Calculated properties

Q: What does DFT (PBEsol) give for Ti3Zn in I4/mmm?
A: The E_form is -0.13 eV per atom.

Q: What does r2SCAN meta-GGA give for 15R-silicon carbide ((11-20) in-plane biaxial strain of +1.6%, no out-of-plane cell relaxation)?
A: The theoretical Eg^dir is 3.593 eV.
Experiment gives unstrained SiC (cubic, F-43m) a smallest direct gap of 6.0 eV (300 K).

Task: estimate the HSE06 hybrid DFT result for RbKAuBi in Ama2.
Answer: E_form -0.47 eV per atom

Q: What does HSE06 hybrid DFT give for GaMoO4F in P4/nmm (at 12 GPa)?
A: The cell volume per atom is 12.0 Å3/atom.

Task: estimate the EAM (force field) result for Ni2Cu2Al in I4/mmm (+1% biaxial strain in the (001) plane).
Answer: strain energy per atom 0.369 meV per atom and average in-plane stress (tensile positive) 0.485 GPa

Task: estimate the HSE06+D3(BJ) result for 1T-SiTe2 in P-3m1 (+1% uniaxial strain along [11-20]).
Answer: theoretical VBM–CBM gap 0.00 eV

Q: What does r2SCAN meta-GGA give for Zr6Ge2Al in P-62m?
A: The E_form is -0.61 eV per atom.

Q: What does r²SCAN+D3(BJ) give for N2S3O2 in C2/c?
A: The lowest optical phonon frequency at Γ (imaginary shown as negative) is 35.78 cm-1.

Q: What does MS-B86bl give for Fe2AlSi in P4/mmm ((100) in-plane biaxial strain of -3.6%, no out-of-plane cell relaxation)?
A: The DOS near EF (about ±0.2 eV) is 0.731 states/eV per atom, the mean magnitude of the group velocity on the Fermi surface is 3.054 10⁵ m/s, the strain energy per atom is 51.02 meV per atom and the average in-plane stress (tensile positive) is -22.96 GPa.

Q: What does r2SCAN meta-GGA give for titanium (Ti) in Fddd?
A: The ρ is 4.621 g/cc, the average nearest-neighbour interatomic distance is 2.762 angstrom, the lattice constant a is 2.859 angstrom, the cell length b is 5.149 angstrom, the unit cell dimension c is 9.346 angstrom and the mean distance d_avg of the 10 nearest atoms from the Ti site is 2.854 angstrom.
In the lab, Ti (P63/mmc) shows a density of 4.5 g/cm³ (wire).

Task: estimate the optB88-vdW result for In3GaNP2As in Pm.
Answer: theoretical VBM–CBM gap 0.00 eV

Q: What does HISS give for anatase titanium dioxide?
A: The theoretical Eg^dir is 4.765 eV.
When it is measured, the smallest direct gap is 3.98 eV (anatase, experiment quoted from earlier work).

Task: estimate the EAM (force field) result for ZrTaFeAl3 in R3m (remark: doubtful: it relaxed to a cell whose proportions differ from the given one's by over 8%; without LO-TO splitting).
Answer: highest phonon wavenumber at q = 0 (without LO–TO splitting) 441 cm-1

Task: estimate the LAK result for Hf4N4AtBr3 in Fmm2 (remark: doubtful: it includes the strain energy of another functional's geometry).
Answer: HfNAt–HfNBr mixing energy (Pmmn endmembers as reference) -2.097 meV per atom

Q: What does r2SCAN meta-GGA give for Mg3Sc6Hf2Ti in Cmmm?
A: The ρ is 4.503 g/cc, the average nearest-neighbour interatomic distance is 3.131 angstrom, the lattice constant a is 4.558 angstrom, the cell length b is 13.69 angstrom, the unit cell dimension c is 8.835 angstrom and the mean bond length at the Hf site for 12-fold coordination is 3.155 angstrom.

Q: What does SevenNet-0 (machine-learned potential) give for Mg3TiIr4 in P4/mmm?
A: The single-crystal elastic constant C44 is 71.00 GPa, the Poisson's ratio (Hill) is 0.369, the longitudinal wave speed cL in a polycrystal is 4.381 km s⁻¹, the isotropic aggregate VS is 1.997 km s⁻¹ and the Debye temperature derived from elastic moduli is 269.6 K.

Task: estimate the PET-MAD-S 1.6+D3(BJ) (machine-learned potential) result for AlGa3S4F4 in P3m1.
Answer: E_form -1.81 eV per atom

Task: estimate the OFR2 result for TaTiGe2Si2 in C2 (in the ZrTiGe2Si2 lattice).
Answer: DOS near EF (about ±0.2 eV) 0.346 states/eV per atom

Task: estimate the r²SCAN+SOC result for Nb2N in Pnnm.
Answer: cell volume per atom 13.5 Å3/atom

Task: estimate the HSE12 result for ScZr3 in P4/mmm.
Answer: lowest optical phonon frequency at Γ (imaginary shown as negative) 100.3 cm-1

Task: estimate the r2SCAN meta-GGA result for ScNbRuFe in F-43m.
Answer: ρ 8.068 g/cc, average nearest-neighbour interatomic distance 2.701 angstrom, lattice constant a 6.237 angstrom and mean distance d_avg of the 8 nearest atoms from the Nb site 2.701 angstrom

Q: What does HSE06 hybrid DFT give for β-molybdenum monoboride (biaxially strained by +3.6% in the (100) plane)?
A: The DOS near EF (about ±0.2 eV) is 0.370 states/eV per atom, the mean magnitude of the group velocity on the Fermi surface is 6.940 10⁵ m/s, the strain energy per atom is 51.99 meV per atom and the average in-plane stress (tensile positive) is 21.68 GPa.

Task: estimate the mTASK result for SrCaNI in P-3m1 (biaxially strained by -1.5% in the (0001) plane).
Answer: theoretical Eg^dir 3.562 eV

Task: estimate the MACE-MPA-0 (machine-learned potential) result for CaPdBi2O6 in R3.
Answer: cell volume per atom 14.6 Å3/atom